| formula | space group | case | functional | remark | result | measured |
|---|---|---|---|---|---|---|
| strontium thioaluminate | I422 | - | DFT (r2SCAN) | - | ΔE$_{f}$ -1.7 eV atom⁻¹ | - |
| Bi$_{2}$AgSe$_{3}$Cl | P2$_{1}$/m | - | r2SCAN+rVV10 | - | lowest optical phonon frequency ω$_{opt}$(Γ) 24 cm-1; top of the phonon spectrum at Γ with the LO–TO correction applied 197 cm-1 | - |
| AlNaSe$_{2}$ | I$\bar{4}$2d | - | hybrid DFT (HSE06) | - | computed smallest valence-to-conduction band separation at the same k-point 3.68 eV | - |
| potassium hexatitanate | C2/m | - | DFT (r2SCAN) | - | ρ 3.30 g/cm3; energy relative to competing phases 36 meV/atom; cohesive energy of the solid 6.34 eV atom⁻¹ | - |
| RbAsS2 | C2/c | - | r2SCAN+rVV10 | - | mean atomic volume 30 Å³ per atom | - |
| Hg$_{2}$PtSrBa$_{5}$ | I4mm | - | isotropic Eliashberg theory in PBEsol | - | isotropic Eliashberg T$_{c}$ 0.0 K | - |
| Sn$_{3}$AuSb$_{6}$ | R$\bar{3}$m | - | DFT (r2SCAN) | - | ρ 7.64 g/cm3; energy relative to competing phases 60 meV/atom; cohesive energy of the solid 2.83 eV atom⁻¹; DOS at the Fermi level 0.40 per eV per atom | - |
| AlGaY | P$\bar{6}$m2 | - | r2SCAN+rVV10 | - | ΔE$_{f}$ -0.7 eV atom⁻¹ | - |
| K3ICl4 | P-3m1 | gap: HSE06, wavelength: 589, thickness: 500 | DFT-PBE | - | computed Kane energy E$_{P}$ of the lowest direct interband transition 0.00 eV | - |
| HgBiO$_{2}$Br | P2$_{1}$/m | - | r2SCAN+D4 | - | ΔE$_{f}$ -0.9 eV atom⁻¹ | - |
| CdI$_{3}$ | Pmmn | - | r2SCAN+D4, for the best-conducting or the mean polarisation | - | energy ħω_pl of the lowest plasma resonance (highest-conductivity or mean polarisation) 2.17 eV | - |
| ilmenite-type MgSnO3 | R-3 | - | vdW-DF3-opt2 | - | computed bandgap energy 2.7 eV | MgSnO3 (phase not stated): optical gap 3.38 eV (film, direct allowed, spray-deposited from 1:1 Mg:Sn solution, annealed at 500 C, Tauc plot) |
| BeBaCl$_{4}$ | I4$_{1}$/a | - | r2SCAN+rVV10 | - | ρ 3.18 g/cm3; energy relative to competing phases 30 meV/atom; cohesive energy of the solid 4.25 eV atom⁻¹ | - |
| ScAgSe$_{2}$ | R3m | - | r2SCAN+rVV10 | - | mean atomic volume 23 Å³ per atom | - |
| gallium monoiodide | Cmcm | - | r2SCAN+rVV10 | - | ρ 5.20 g/cm3; energy relative to competing phases 69 meV/atom; cohesive energy of the solid 2.54 eV atom⁻¹ | - |
| Cd$_{2}$TeSe | P$\bar{4}$m2 | - | r2SCAN+rVV10 | - | computed smallest valence-to-conduction band separation at the same k-point 0.91 eV | - |
| BZO | I4/mcm | - | DFT (r2SCAN) | - | mean atomic volume 15 Å³ per atom | BaZrO3 (Pm-3m): volume 14.73 Å³/atom (diffraction) |
| tetragonal bismuthyl chloride | - | - | DD-RSH-CAM with spin-orbit coupling | - | computed DD-RSH-CAM direct–fundamental gap difference E$_{g}$,dir − E$_{g}$ 0.55 eV | - |
| ThCr2Si2-type Co$_{2}$SrP$_{2}$ | - | - | r2SCAN+rVV10 | - | ρ 5.46 g/cm3; energy relative to competing phases -72 meV/atom; cohesive energy of the solid 4.66 eV atom⁻¹; DOS at the Fermi level 0.48 per eV per atom | - |
| VZn$_{2}$N$_{3}$ | Cmc2$_{1}$ | temperature: 300, grain: 20 | DFT (r2SCAN) | - | max. principal κ$_{L}$ (300 K, BTE, r2SCAN) 26.96 W/m·K; average lattice thermal conductivity κ$_{L}$ at room temperature without isotope scattering (Boltzmann transport equation, r2SCAN) 26.80 W/m·K; relative weight of four-phonon processes in the scattering of heat-conducting phonons at room temperature (r2SCAN Boltzmann transport) 6 %; Λ at κ$_{cum}$/κ$_{L}$ = 0.5 (r2SCAN phonon BTE, 300 K) 255.9 nm | - |
| LaCoSi | P4/nmm | - | DFT (r2SCAN) | the magnetic order is undecided | largest atomic magnetic moment 0.83 μB; magnetisation μ$_{0M}$ 0.00 T; magnitude of the spin polarisation of the Fermi-level density of states 0.0 %; ferromagnetic stabilization energy relative to the lowest competing magnetic order -4 meV per magnetic atom | - |
| PdBaBr$_{6}$ | R$\bar{3}$ | - | rev-vdW-DF2 | - | computed bandgap energy 0.7 eV | - |
| MgYb$_{2}$F$_{6}$ | I4/mmm | nonmagnetic calculation | DFT (r2SCAN) | - | ρ 7.21 g/cm3; cohesive energy of the solid 5.06 eV atom⁻¹ | - |
| AlHgF$_{4}$ | P$\bar{1}$ | - | the Bethe-Salpeter equation (on r2SCAN's bands) | - | S$_{1}$ exciton binding energy (BSE) 1.556 eV; energy offset ΔE of the lowest optically bright exciton from the lowest singlet state 0.000 meV; energy spacing from the lowest singlet exciton (S$_{1}$) to the first nondark one 0.000 meV; first bright exciton's total oscillator strength 3.63 per nm³; lowest bright exciton oscillator strength for optimally polarised light 10.9 per nm³; singlet–triplet exchange splitting of the lowest exciton 1170.3 meV | - |